Calculated properties

formula & space group & case & theory & remark & electron affinity χ [eV] & measured \\
\hline
Sc$_2$In$_2$AlN$_5$ & Imm2 & (010)-oriented surface, 4.6 Å thick & PBE & - & 2.87 & - \\
MoSTe & - & 2D sheet & PBEsol & doubtful & 4.90 & - \\
tungsten disulfide (WS$_2$) & P6$_3$/mmc & 2D sheet, number of layers: 1 & PBE+D3(BJ) & - & 3.77 & WS2 (R3m): electron affinity = 3.62 eV (film, 1 layer, inverse photoemission with UPS) \\
InGaZnO4 & R3m & (11-20) surface, 8.3 Å film & revPBE+D3(BJ) & - & 4.44 & - \\
α-quartz silica & - & (0001)-oriented surface, 10.9 Å thick & PBE0@PBE & - & 3.59 & SiO2 (phase not stated): electron affinity = 0.9 eV \\
wurtzite indium nitride & P6$_3$mc & (10-10)-oriented surface, 12.3 Å thick & PBEsol & - & 4.98 & InN (P63mc): electron affinity = 5.8 eV (approximate value) \\
W2MoS4Se2 & - & sheet & HSE03 & - & 3.94 & - \\
Hg3Zn2CdS3Se3 & P31m & (10-10) surface, 18.5 Å film & r²SCAN+rVV10 & - & 4.82 & - \\
tungsten sulfoselenide (WSeS) & C2/m & 2D sheet, number of layers: 1 & r²SCAN+D3(BJ)-ATM & - & 3.75 & - \\
SnGeSi & Cm & (010)-oriented surface, H-passivated thin film, t = 6.3 Å & PBE & - & 3.46 & - \\
SrHfO3 & Pnma & (001) surface, 5.7 Å film & r2SCAN & - & 1.74 & - \\
LiCuO$_2$ & C2/m & (100)-oriented surface, 5.0 Å thick & HSEsol & doubtful: the step to a band edge, which was taken from another method's bands, may not hold here & 5.26 & - \\
hafnium germanate (HfGeO$_4$) & Cmmm & (100)-oriented surface, 16.5 Å thick & HSE06@PBE & - & 6.51 & - \\
Mo$_2$S$_3$Se & Cm & 2D sheet, 4L & PBE+D3(BJ) & doubtful & 5.33 & - \\
B$_2$NP & R3m & (11-20)-oriented surface, 8.7 Å thick & PBEsol & - & 4.69 & - \\
Ge$_2$AsP & - & silicon-on-arsenic substitution (Si$_\text{As}$) (site 3 of 3) in a sheet, 16.7% Si substitution & HSE03 & doubtful & 4.84 & - \\